TiWO5 (Amm2), +2.4% biaxial strain in the (001) plane, other dimensions held | vdW-DF-C09 | E_strain: 27.14 meV atom⁻¹ | half-trace of the in-plane stress tensor (compression negative): 13.15 GPa
In₂AlN₃ (P3m1, #156) | RPBE (remark: doubtful: it includes the strain energy of another functional's geometry) | ΔH_f: -0.11 eV/atom
Pb3SnNb2O9 (P4/mmm) | DFT (PBEsol) | ΔH_f: -1.88 eV/atom
SiCl₃ (C2/m, #12) | MACE-MPA-0+D3(BJ) (machine-learned potential) | V/N: 32.0 A^3/atom
HfMoS₄, free-standing 2D crystal, both in-plane lattice constants changed by +2.25% | PET-OMat-S (machine-learned potential) | E_strain: 12.62 meV atom⁻¹ | avg. in-plane σ_2D (tension > 0): 2.658 N/m
wurtzite AlP (P63mc), +2% uniaxial strain along [1-100], other dimensions held | PBE0 | calculated lowest direct bandgap: 3.735 eV; vs measured: unstrained AlP (zincblende, F-43m): smallest direct gap = 3.63 eV (4 K, optical)
SrInPb (Pnma, #62) | MACE-MPA-0 (machine-learned potential) | bulk modulus B: 28 GPa
CuPt-ordered In2PAs (R3m), -1.5% biaxial strain in the (10-10) plane | HSE06 hybrid DFT | calculated lowest direct bandgap: 0.856 eV
In₂Al₄N₃Sb₃ (P3m1, #156), pressurized to 6 GPa | r²SCAN+rVV10 | V/N: 17.4 A^3/atom
ordered Sc₀.₅In₀.₅N (P4/mmm, #123) | PET-MAD-S 1.6 (machine-learned potential) | lowest ω_opt(Γ) (< 0 if imaginary): 169.3 cm-1
Au₂Ge (Fd3̄m, #227) | DFT (PBE) | ρ: 12.86 g/cc | average distance from each atom to its closest neighbor: 2.932 Å | unit-cell parameter a: 7.841 Å | ⟨d⟩ from the Ge site to its 16 NNs: 3.287 Å
calcium dicarbide (I4/mmm, #139) | DFT (PBEsol) | V/N: 15.4 A^3/atom; vs measured: CaC2 (P-1): volume = 16.32 Å³/atom (diffraction)